1. palladium selenide Pd2Se3 [Pmmn]: vdW-DF3-opt2 ρ_calc 6.35 g/cm³, energy relative to the most stable decomposition products 63 meV atom⁻¹, electronic DOS g(EF) 0.13 per eV per atom
2. intermetallic La3Mg7In4 [C2/m]: r2SCAN meta-GGA formation energy -0.40 eV/atom
3. Se2Si [P2_1/c]: r2SCAN+rVV10 exfoliation energy 15.9 meV/Å^2
4. CdZn4S5 [P63mc]: r2SCAN meta-GGA calculated direct band gap 2.15 eV [measured: CdZn4S5 (alloy, F-43m): band gap = 3.25 eV (film, 190 nm, optical absorption)]
5. indium tin oxide In4Sn3O12 [P-1]: r2SCAN meta-GGA volume per atom 12.2 Å^3/atom
6. intermetallic CaYZn10 [Pmmm]: r2SCAN meta-GGA shear modulus of elasticity 54 GPa, tensile modulus 133 GPa
7. PbBiNi2O6 [R3]: r2SCAN+U shear modulus of elasticity 65 GPa, tensile modulus 168 GPa
8. CaNiIn2 [Cmcm]: r2SCAN meta-GGA formation energy -0.44 eV/atom